| formula | symmetry | case | method | result | observed |
|---|---|---|---|---|---|
| C6H10Se6 | C2 | at 6 GPa | r²SCAN+D3(BJ) | cell parameter a 14.03 Å; b-axis lattice constant 5.074 Å; unit cell dimension c 7.501 Å; density ρ 3.722 g/cm3; mean nearest-neighbour distance 1.331 Å; average Se-site bond length (first coordination sphere) 1.780 Å | - |
| monoclinic SnTiCa2PN3 | Pm, monoclinic | - | HSE | cell parameter a 6.154 Å; b-axis lattice constant 3.289 Å; unit cell dimension c 6.274 Å; density ρ 4.478 g/cm3; mean nearest-neighbour distance 2.182 Å; angle β between the conventional lattice vectors a and c 111.0 ° | - |
| cubic RuMg2H6 | Fm-3m, cubic | uniaxial [111] strain of -1% | HSE | cell parameter a 6.565 Å; density ρ 3.656 g/cm3; mean nearest-neighbour distance 1.811 Å; d_min(Ru–first shell) 1.667 Å; d_max from Ru to its first coordination shell 1.667 Å; average Poisson strain 0.229 % | - |
| cubic Mn7LaO12 | - | - | GGA-PBEsol | cell parameter a 7.403 Å; density ρ 5.856 g/cm3; mean nearest-neighbour distance 1.975 Å | - |
| BaTi4O9 | Pmmn | - | r²SCAN | cell parameter a 3.795 Å; b-axis lattice constant 14.60 Å; unit cell dimension c 6.321 Å; density ρ 4.485 g/cm3; mean nearest-neighbour distance 1.934 Å | a = 3.794, b = 14.527, c = 6.293 Å (on the paper's own axes), density 4.55 g/cm³ (298 K) |
| UCoAl4 | P-62m | +1% uniaxial strain along [0001] | GGA-PBEsol | cell parameter a 9.017 Å; unit cell dimension c 4.101 Å; density ρ 6.985 g/cm3; mean nearest-neighbour distance 2.539 Å; d_min(Co–first shell) 2.325 Å; d_max from Co to its first coordination shell 2.730 Å | unstrained UCoAl4 (P-62m): a = 9.161, c = 4.114 Å (293 K, diffraction) |
| monoclinic AlWMo4 | C2/m, monoclinic | (001)-plane biaxial strain: -1% | r²SCAN | cell parameter a 9.794 Å; b-axis lattice constant 3.114 Å; unit cell dimension c 6.355 Å; density ρ 10.74 g/cm3; mean nearest-neighbour distance 2.678 Å; d_min(Mo–first shell) 2.659 Å | - |
| Si3Ge5 | R3m | -1.5% biaxial strain in the (0001) plane | HSE | cell parameter a 3.888 Å; unit cell dimension c 38.86 Å; density ρ 4.382 g/cm3; mean nearest-neighbour distance 2.385 Å; d_min(Ge–first shell) 2.386 Å; d_max from Ge to its first coordination shell 2.454 Å | - |